Simulation summary

zinc-blende GaP(110) surface, 9.7 Å film
functional: WC
ionization potential: 5.33 eV
experiment: ionisation energy 6.01 eV ((110) face)

wurtzite InN(10-10) surface, 9.2 Å film
functional: PBE
ionization potential: 5.13 eV

Sb2Te3 (R-3m), 2D form, 3 layers
functional: r2SCAN
ionization potential: 4.57 eV

wurtzite CdS(10-10) surface (P63mc), 10.9 Å film
functional: PBE0@PBE
ionization potential: 6.99 eV
experiment: CdS (P63mc): ionisation energy 7.26 eV (photoemission)